Computed values

crystal; symmetry; system; functional; remark; result
HgGa4Sb4Te; Cm, No. 8; -; r2SCAN+rVV10; -; formation energy -0.19 eV/atom
Nb3AsTe3 (12-30) surface; P63/m, No. 176; -; PBEsol; -; surface energy 1.02 J/m2
Fe5SiB2 (001) surface; I4/mcm, No. 140; -; r2SCAN; -; adsorption energy of F by r2SCAN -1.506 eV
BiAl7V24O72; P-1; -; HSE06; -; calculated band gap with spin-orbit coupling 3.36 eV
CuCoO2; P63/mmc, No. 194; -; PBEsol; -; "shear modulus 72 GPa; Young's modulus 193 GPa"
Co3Pt7; C2/m, No. 12; -; r2SCAN; -; "shear modulus 96 GPa; Young's modulus 255 GPa"
ordered LiTa0.5Nb0.5O3; R3, No. 146; point defect Na_i; r2SCAN, against HSE06's band edges; -; "defect's donor level, below the conduction-band bottom 0.66 eV; defect's deepest level, from the nearer band edge 0.66 eV"
K2SnTe3; Cmce; (001) surface; HSE06, as a correction to r2SCAN+rVV10; about 0.4 eV less on a face of like energy; "ionisation energy by HSE06 5.74 eV; electron affinity by HSE06 4.10 eV"
Hf5GaSb3; P63/mcm, No. 193; -; r2SCAN; -; volume 20.4 Å³/atom
PtTe5; P2/m; (001) surface; r2SCAN+rVV10; -; surface energy 0.25 J/m2
K3CuS2; R-3c; -; HSE06; -; calculated band gap 3.26 eV
Ba3RuO6; P21/c, No. 14; -; r2SCAN; -; bulk modulus 96 GPa
Lu2CdO4; Fd-3m, No. 227; -; r2SCAN+U, scaled to measurement; -; energy of Mn²⁺'s emission from r2SCAN+U 2.71 eV
Cs6BaBr8; R-3, No. 148; -; r2SCAN+rVV10; -; "shear modulus 5 GPa; Young's modulus 13 GPa"
SrYF5; C2/c; -; PBEsol ΔSCF, scaled to measurement; -; estimated energy of Ce³⁺'s lowest 4f-5d absorption 3.83 eV
PtTl (10-10) surface; P63/mmc, No. 194; -; RPBE; -; surface energy 0.41 J/m2